DFT results

Q: What does DFT-PBE give for Gd$_4$N$_2$Se$_3$ [C2/m, #12]?
A: The density ρ is 6.93 g/cm³, the decomposition energy ΔE$_d$ (compound minus competing phases) is -30 meV per atom and the energy of cohesion is 5.50 eV atom⁻¹.

Q: What does DFT (r2SCAN) give for Y$_3$AlC [Pm$\bar{3}$m, #221]?
A: The magnetization M is 0.0 Bohr magnetons per atom.

Task: estimate the hybrid DFT (HSE06) result for Na$_2$MoO$_4$ [Cmcm, #63].
Answer: calculated band gap 5.9 eV
When Na2MoO4 (Fd-3m) is measured, the optical gap is 4.57 eV (absorption edge from [F(R)hv]^2 plot, UV-Vis diffuse reflectance).

Q: What does DFT-PBE give for Co$_7$Ni [P$\bar{6}$m2, #187]?
A: The cell volume per atom is 11 A^3/atom.

Task: estimate the a Pourbaix diagram (r²SCAN+U, with tabulated energies of ions and oxides) result for BaNi$_3$FeO$_8$ [C2/m, #12].
Answer: maximum fraction of atoms other than O and H dissolved or released as gas at pH 14 between 0.6 and 1.5 V 70 %, V(O-containing solid products)/V(parent) at maximum ΔG$_{pbx}$ over 0.6 to 1.5 V, pH 14 0.2 and max. ΔG$_{pbx}$ (pH 14, 0.6 to 1.5 V) 0.31 eV atom⁻¹

Q: What does r²SCAN+rVV10 give for Cs2ZrI6 [Fm-3m]?
A: The formation enthalpy is -1.5 eV atom⁻¹.

Q: What does r²SCAN+rVV10 give for CdAs [I4/mmm, #139]?
A: The density ρ is 5.40 g/cm³, the energy of cohesion is 2.18 eV atom⁻¹ and the Fermi-level density of states is 0.097 per eV per atom.
Experimentally, CdAs (orthorhombic, Pbca) has a density of 6.63 g/cm³.

Task: estimate the DFT-PBE result for NbV [Fd$\bar{3}$m, #227].
Answer: magnetization M 0.0 Bohr magnetons per atom

Task: estimate the r²SCAN+U result for MnCl$_2$ [P4$_2$/mnm, #136].
Answer: maximal altermagnetic spin-splitting energy 0.58 eV, avg. altermagnetic splitting ΔE$_{avg}$ 0.114 eV and stabilization energy of the best altermagnetic state over the best non-altermagnetic state 13.5 meV per magnetic atom

Task: estimate the r²SCAN+rVV10 result for RbTl$_2$VO$_4$ [Imm2, #44].
Answer: density ρ 6.31 g/cm³, decomposition energy ΔE$_d$ (compound minus competing phases) 21 meV per atom and energy of cohesion 4.63 eV atom⁻¹

Q: What does r²SCAN+U give for Li4CoSnO6 [C2]?
A: The formation enthalpy is -1.9 eV atom⁻¹.

Task: estimate the DFT (r2SCAN) result for Cs$_3$CdH$_5$ [I4/mcm, #140].
Answer: density ρ 3.85 g/cm³, decomposition energy ΔE$_d$ (compound minus competing phases) -6 meV per atom and energy of cohesion 1.91 eV atom⁻¹